Cu3V2O8 (P21/c): theory against experiment

Volume
- calculated, r2SCAN: 11.48 Å³/atom
- calculated, r²SCAN+U: 11.47 Å³/atom
- lab: 11.40 Å³/atom (diffraction)